{"formula": "ferruccite (NaBF4)", "sg": "Cmcm", "xc": "HSEsol", "ΔH_f [eV atom⁻¹]": -3.13, "experiment": "formation enthalpy -1844.7 kJ/mol (298 K)"}
{"formula": "orthorhombic cesium lead tribromide", "sg": "Pnma, orthorhombic", "xc": "optB86b-vdW", "remark": "it relaxed far from the starting structure", "ΔH_f [eV atom⁻¹]": -1.33}
{"formula": "MgCu2-type ZrFe2", "xc": "HSE06 hybrid DFT", "ΔH_f [eV atom⁻¹]": -0.15, "experiment": "formation enthalpy -75 kJ/mol (give or take 0.021, at 298 K, from a review of thermodynamic studies)"}
{"formula": "tetragonal MnNi", "sg": "P4/mmm, tetragonal", "case": "geometry: r2SCAN", "xc": "RPA", "remark": "from α-Mn", "ΔH_f [eV atom⁻¹]": -0.19}
{"formula": "NaCl-type thorium monocarbide", "xc": "PET-OMATPES (a learned potential that was trained on r2SCAN), at its own relaxed structure and not DFT's", "ΔH_f [eV atom⁻¹]": -0.43, "experiment": "formation enthalpy -125 kJ/mol (NaCl type)"}
{"formula": "orthorhombic antimony sulfobromide", "sg": "Pnma, orthorhombic", "xc": "DFT-LDA", "ΔH_f [eV atom⁻¹]": -0.47}
{"formula": "orthorhombic AgVO2(IO3)2", "sg": "Pccn, orthorhombic", "xc": "PBE0", "ΔH_f [eV atom⁻¹]": -0.80}
{"formula": "alpha-niobium dioxide", "sg": "I41/a, tetragonal", "xc": "PET-OMATPES (a learned potential that was trained on r2SCAN), at its own relaxed structure and not DFT's", "ΔH_f [eV atom⁻¹]": -2.62, "experiment": "formation enthalpy -799 kJ/mol (298 K)"}
{"formula": "monoclinic Ba2ZnV2O8", "sg": "P21/c, monoclinic", "xc": "HSEsol", "ΔH_f [eV atom⁻¹]": -2.75}
{"formula": "α-germanium monoselenide", "sg": "Pnma, orthorhombic", "xc": "LAK", "ΔH_f [eV atom⁻¹]": -0.16, "experiment": "formation enthalpy -50.3 kJ/mol (298.15 K, fluorine combustion calorimetry)"}
{"formula": "tetragonal PtHg2", "sg": "P4/mmm, tetragonal", "xc": "RPBE", "ΔH_f [eV atom⁻¹]": 0.11, "experiment": "formation enthalpy -5.5 kcal/mol, or -0.0795 eV/atom"}
{"formula": "C15 NbCr2", "sg": "Fd-3m, cubic", "xc": "AM05", "ΔH_f [eV atom⁻¹]": -0.04, "experiment": "formation enthalpy -20.9 kJ/mol, or -0.0722 eV/atom"}
{"formula": "Cu3PS4", "sg": "Pmn21", "xc": "vdW-DF2", "ΔH_f [eV atom⁻¹]": -0.32}
{"formula": "manganocolumbite (manganese niobate)", "xc": "PBE+U", "ΔH_f [eV atom⁻¹]": -2.87}
{"formula": "δ-molybdenum mononitride", "sg": "P63mc, hexagonal", "xc": "HSE06 hybrid DFT", "ΔH_f [eV atom⁻¹]": -0.41, "experiment": "MoN (phase not stated): formation enthalpy -70 kJ/mol"}
{"formula": "monoclinic Cs3Nb2AsSe11", "sg": "Cc, monoclinic", "xc": "optB86b-vdW", "ΔH_f [eV atom⁻¹]": -0.78}
{"formula": "vacancy-ordered layered perovskite cesium bismuth bromide", "xc": "BLYP", "ΔH_f [eV atom⁻¹]": -1.30}
{"formula": "schreibersite (triiron phosphide)", "xc": "PBE+D3", "ΔH_f [eV atom⁻¹]": -0.43, "experiment": "formation enthalpy -0.423 eV/atom (298 K)"}
{"formula": "sulvanite (Cu3VS4)", "xc": "rev-vdW-DF2", "ΔH_f [eV atom⁻¹]": -0.63}
{"formula": "β-nickel monoaluminide", "xc": "r2SCAN meta-GGA", "ΔH_f [eV atom⁻¹]": -0.68, "experiment": "formation enthalpy -118 kJ/mol (β′, 298 K)"}
{"formula": "orthorhombic TlTaS3", "sg": "Pnma, orthorhombic", "xc": "PBE0", "ΔH_f [eV atom⁻¹]": -0.91}
{"formula": "A15 Cr3Ga", "xc": "MACE-MPA-0 (a learned potential that was trained on PBE), at its own relaxed structure and not DFT's", "ΔH_f [eV atom⁻¹]": -0.04, "experiment": "formation enthalpy -47.1 kJ/mol (give or take 0.019, by high-temperature direct synthesis calorimetry)"}
{"formula": "zircon-type scandium orthophosphate", "sg": "I41/amd, tetragonal", "xc": "HSEsol", "ΔH_f [eV atom⁻¹]": -3.17}
{"formula": "hexagonal YAuGe", "sg": "P63mc, hexagonal", "xc": "HSE06, corrected for spin-orbit coupling", "ΔH_f [eV atom⁻¹]": -0.94}
{"formula": "tetragonal cerium dicarbide", "sg": "I4/mmm, tetragonal", "xc": "r2SCANh", "ΔH_f [eV atom⁻¹]": -0.37, "experiment": "formation enthalpy -97.1 kJ/mol (tetragonal, 298 K)"}
{"formula": "monoclinic lithium trihydrogen selenite", "sg": "Pc, monoclinic", "xc": "B3LYP", "remark": "it relaxed far from the starting structure", "ΔH_f [eV atom⁻¹]": -1.05, "experiment": "formation enthalpy -1371.7 kJ/mol (single crystal, 298.15 K, solution calorimetry)"}
{"formula": "1T-tin(IV) selenide", "sg": "P-3m1, trigonal", "xc": "DFT (PBE)", "ΔH_f [eV atom⁻¹]": -0.34, "experiment": "formation enthalpy -124.7 kJ/mol (298 K)"}
{"formula": "monoclinic AgAuTe4", "sg": "P2/c, monoclinic", "xc": "r2SCAN, corrected for spin-orbit coupling", "ΔH_f [eV atom⁻¹]": -0.09}
{"formula": "B2 LuIr", "sg": "Pm-3m, cubic", "xc": "optB88-vdW", "ΔH_f [eV atom⁻¹]": -1.00, "experiment": "formation enthalpy -171 kJ/mol, or -0.886 eV/atom (298 K, high temperature calorimetry)"}
{"formula": "orthorhombic calcium zirconium oxide", "xc": "r2SCAN+D4", "ΔH_f [eV atom⁻¹]": -3.64, "experiment": "formation enthalpy -1767 kJ/mol (298 K, Kubaschewski's thermochemical tables)"}
{"formula": "tetragonal lanthanum copper oxyselenide", "sg": "P4/nmm, tetragonal", "xc": "DFT (PBEsol)", "ΔH_f [eV atom⁻¹]": -2.05}
{"formula": "orthorhombic samarium orthoaluminate", "sg": "Pnma, orthorhombic", "xc": "r2SCANh", "ΔH_f [eV atom⁻¹]": -3.65, "experiment": "formation enthalpy -1790 kJ/mol (perovskite, 298 K)"}